tribarium silicate (I4/mcm), nickel-for-silicon substitution, 1 in 4 by DFT-PBEsol -> total spin magnetic moment of the cell 4 μB, largest single-site spin moment (m_max) 1.831 μB
Hf4CuZn3 (P4/mmm), (110) surface, 9.1 Å film by BEEF-vdW -> electron work function 4.34 eV
Mn4CrNb5(110) (P4/mmm), 8.6 Å film by DFT-PBEsol -> magnetization M 0.29 μB per atom
Zr4CoAg (P4/mcc) by DFT-r2SCAN -> average volume per atom 19.9 Å^3/atom
Bi3Ba (Pm-3m), silicon-for-bismuth substitution, 1 in 24 by DFT-r2SCAN (remark: doubtful: the cell's symmetry or starting geometry may have kept it from a lower structure) -> mean dopant–neighbour distance over the 12 closest atoms 3.522 Å, ΔV_atom/V_atom -0.932 %
CeKSiS4 (P21/m), nitrogen-for-sulfur substitution (site 2 of 3), 6.25% N by DFT-r2SCAN -> theoretical largest E_g near the Fermi energy 1.075 eV, theoretical occupied-unoccupied gap 0.074 eV; vs experiment: undoped CeKSiS4 (P21/m): optical gap 2.68 eV (powder, diffuse reflectance)
strontium phosphide (P-3m1) by DFT-r2SCAN -> effective mass of electrons 0.44 mₑ
stannite ZnCu2SiTe4 (I-42m), arsenic-for-zinc substitution, 1 in 4 by TPSSh (remark: doubtful) -> total spin magnetic moment of the cell 0.000 μB, largest single-site spin moment (m_max) 0.000 μB
Zn4Cd3Te7 (P1), antimony-for-tellurium substitution (site 3 of 7), 1 in 14 by DFT-PBEsol -> theoretical largest E_g near the Fermi energy 0.685 eV, theoretical occupied-unoccupied gap 0.000 eV
SrLa2RuO6 (R-3) by GW (G0W0@r²SCAN) -> theoretical occupied-unoccupied gap 1.408 eV
BiPtBaO6 (P312), neutral bismuth interstitial, 27-atom cell, from the pure elements by WC (remark: doubtful: it includes the strain energy of another functional's geometry) -> formation energy -2.62 eV
In3PAs2 (Pm) by DFT-r2SCAN -> compression modulus 61 GPa
ScYCS(11-20) (R3m), 3.6 Å film by EV93 -> E_vac − E_CBM 1.89 eV
RhY3(100) (Pnma), 10.6 Å film by DFT-r2SCAN -> mean nearest-neighbour distance 2.753 Å, film thickness measured between the outermost atomic centers 9.785 Å, minimum nearest-neighbour distance 2.599 Å
InRuZr6 (R-3) by DFT-PBEsol -> elastic modulus C33 188.8 GPa, elastic modulus C44 47.43 GPa, Voigt-Reuss-Hill Poisson ratio ν_VRH 0.298, longitudinal acoustic velocity (polycrystalline average) 4.732 km/s, polycrystalline transverse sound velocity 2.537 km/s, Debye temperature derived from elastic moduli 307.1 K
Zn3BeTeS3 (R3m) by SCAN+rVV10 -> theoretical band-gap energy 1.88 eV